| Compound | Space group | Case | Theory | Result | expt. |
|---|---|---|---|---|---|
| Be3N2 | R3m, rhombohedral | - | r2SCAN+rVV10 | total magnetic moment per atom 0.00 μ_B/atom | - |
| KNiF5 | C2/c, monoclinic | - | DFT-r2SCAN | heat of formation -2.14 eV per atom | - |
| Hf3In | R3m, rhombohedral | - | DFT-r2SCAN | mean atomic volume 22.4 Å³ per atom | - |
| Li(NH3)Cl | P21, monoclinic | - | DFT-HSE06 | calculated direct band gap 6.51 eV | - |
| LiBa2OsO6 | Fm-3m | - | DFT-r2SCAN | energy released on CO2 uptake 1.24 eV per molecule; first-step CO2 uptake by mass 18.6 % | - |
| Cr3ReN | P4/mmm, tetragonal | - | DFT-r2SCAN | mean atomic volume 11.5 Å³ per atom | - |
| BaFe2Te4 | I4/m, tetragonal | - | r2SCAN linear response | magnon bandwidth from linear-response theory 200 meV; paramagnetic Curie temperature θp from linear-response theory -1720 K; spin-wave speed c from linear-response exchange parameters 92.8 km s⁻¹ | - |
| PdSi2Se5 | Amm2, orthorhombic | - | optB86b-vdW | mean atomic volume 25.4 Å³ per atom | - |
| K2Au3Tl | Pmma, orthorhombic | - | DFT-PBE | density 8.15 g/cc; energy relative to competing phases -5 meV/atom; cohesive energy (E_coh) 2.44 eV per atom; density of states at the Fermi level 0.109 per eV per atom | - |
| BaCrPa2CN4 | Immm, orthorhombic | - | DFT-r2SCAN | mean atomic volume 14.3 Å³ per atom | - |
| tetragonal double perovskite Sr2NiOsO6 | - | - | DFT-r2SCAN | maximum on-site magnetic moment 1.71 μ_B; magnetic polarization J 0.39 T; magnitude of the spin polarization at the Fermi level 100 %; ferromagnetic stabilization energy relative to the lowest competing magnetic order 12 meV per magnetic atom | - |
| BaIr2Sb2 | I4/mmm, tetragonal | - | r2SCAN+rVV10 | mean atomic volume 24.5 Å³ per atom | - |
| TlAlCrF7 | P-1, triclinic | - | r2SCAN+rVV10 | density 5.47 g/cc; energy relative to competing phases 7 meV/atom; cohesive energy (E_coh) 4.83 eV per atom | - |
| ScTi2CuB5 | Cmcm | no spin | DFT-r2SCAN | calculated energy band gap 0.00 eV | - |
| NiRuSe4 | P21/c | - | r2SCAN linear response | T_N^MFA (linear response) 184 K | - |
| RbGeBO4 | P31c | - | DFT-PBE | total magnetic moment per atom 0.00 μ_B/atom | - |
| GdMg3 | Pm-3m, cubic | - | DFT-PBE | calculated energy band gap 0.00 eV | - |
| Br | R-3m, rhombohedral | - | r2SCAN+D3 | heat of formation 0.50 eV per atom | - |
| Lu3TaO7 | C2221, orthorhombic | - | DD-r2SCANH with spin-orbit coupling | calculated energy band gap 5.96 eV | - |
| IBr | Cmcm, orthorhombic | - | optB86b-vdW | density 4.73 g/cc; energy relative to competing phases -20 meV/atom | IBr (Cmc21): density = 4.42 g/cm³ (298 K) |
| Pu3Ru2Hg | P4/mmm | - | DFT-PBE | mean atomic volume 21.6 Å³ per atom | - |
| CuBe | Pm-3m, cubic | wavelength: 633, thickness: 10 | r2SCAN+rVV10, from the optical spectrum | plasma frequency ωp of the free electrons 9.75 eV | - |
| BaInGeH | P3m1 | - | DFT-r2SCAN | mean atomic volume 23.9 Å³ per atom | - |
| ordered Cd0.2Zn0.8Te | R3m, rhombohedral | - | DFT-r2SCAN | density 5.63 g/cc; energy relative to competing phases 13 meV/atom; cohesive energy (E_coh) 2.39 eV per atom | - |
| Sr2NCl | R-3m, rhombohedral | - | HSE06 under pressure (with r2SCAN's cells and pressures) | dE_g/d ln V of the lowest direct gap (HSE06) 2.07 eV | - |
| Sr2SiH | P21/m | - | DFT-r2SCAN | density 3.33 g/cc; cohesive energy (E_coh) 3.08 eV per atom | - |
| LiGdPb | P63mc, hexagonal | - | DFT-r2SCAN | incompressibility 51 GPa | - |
| HgIr2O4 | Fd-3m, cubic | - | DFT-r2SCAN | mean atomic volume 13.0 Å³ per atom | - |
| MgPtIn2 | Cmcm, orthorhombic | - | DFT-r2SCAN | total magnetic moment per atom 0.00 μ_B/atom | - |
| UO2 | Cmce | - | DFT-r2SCAN | maximum on-site magnetic moment 1.70 μ_B; magnetic polarization J 0.57 T; ferromagnetic stabilization energy relative to the lowest competing magnetic order 3 meV per magnetic atom | UO2 (fluorite, Fm-3m): ordered moment = 1.74 μB (for U) |
| defect chalcopyrite CdIn2Te4 | - | - | HSEsol | calculated energy band gap 1.65 eV | band gap = 1.27 eV (optical absorption) |
| KF | F-43m, cubic | - | DFT-PBE | density 1.83 g/cc; energy relative to competing phases 84 meV/atom; cohesive energy (E_coh) 3.64 eV per atom | KF (Fm-3m): cohesive energy = 174 kcal/mol (total bonding energy per mole of formula units); KF (cubic, Fm-3m): density = 2.48 g/cm³ (298 K) |